Compound	Symmetry	Case	Theory	Cell volume per atom [Å3/atom]	measured
r-boron nitride	R3m	under uniaxial strain of +2% in the [11-20] direction	r2SCAN+rVV10	9	unstrained BN (F-43m): volume = 5.91 Å³/atom (diffraction)
CsAgMgTe2	I-4m2	-	r2SCAN+rVV10	33	-
Rb2AuF	R-3m	-	r2SCAN	30	-
Si7C	Pmm2	-0.8% uniaxial strain along [100]	HSE06	17	-
HfPd5	Cmmm	-	rev-vdW-DF2	16	-
Sr4SbBiO	I4mm	-	LDA	29	-
BaSrO4	Pmmm	superlattice with 1/1 periodicity	r2SCAN+D3(BJ)-ATM	17	-
LuZrGe4	Pm	-	r2SCAN	19	-